First-principles data

[PET-OMat-S (machine-learned potential)] Ti2HfIr2CoGa2 (P-4m2): atomic volume = 15 A^3/atom
[DFT (PBEsol)] WReSn (I4/mmm): atomic volume = 18 A^3/atom
[MACE-MPA-0 (machine-learned potential)] RbSb2TlZn2 (P-3m1, No. 164): atomic volume = 33 A^3/atom
[r2SCAN+D3(BJ)] BaCaLaN2 (P2/m, No. 10): atomic volume = 25 A^3/atom
[DFT (PBEsol)] Mo12PbRh3 (Fm-3, No. 202): atomic volume = 15 A^3/atom
[r2SCAN+rVV10] AuNb2 (P4/nmm, No. 129): atomic volume = 18 A^3/atom
[PET-OMat-S (machine-learned potential)] SiW2 (P-31m, No. 162): atomic volume = 18 A^3/atom
[DFT (r2SCAN)] Bi2SeTe2 (P2_1/m, No. 11): atomic volume = 34 A^3/atom
[SevenNet-0 (machine-learned potential)] OsGe (P213): atomic volume = 15 A^3/atom
[hybrid DFT (HSE06)] ordered AlSb0.5P0.5 (I-42d, No. 122): atomic volume = 26 A^3/atom
[r2SCAN+D3(BJ)] GaHPRb (P3m1, No. 156): atomic volume = 21 A^3/atom
[DFT (r2SCAN)] Cd5Hg6Se4Te8Zn (Fmm2, No. 42): atomic volume = 33 A^3/atom
[DFT (PBEsol)] Ta3V3Pt2 (R32): atomic volume = 15 A^3/atom
[rVV10] black P (Cmce): atomic volume = 20 A^3/atom; vs experiment: volume 19.03 Å³/atom (293 K, diffraction)
[rigid-ion Morse (force field)] O3SrTi (R-3, No. 148): atomic volume = 14 A^3/atom; vs experiment: O3SrTi (Pm-3m): volume 11.85 Å³/atom (diffraction)
[SevenNet-0 (machine-learned potential)] Ag2F8GaNi (Cmmm, No. 65): atomic volume = 14 A^3/atom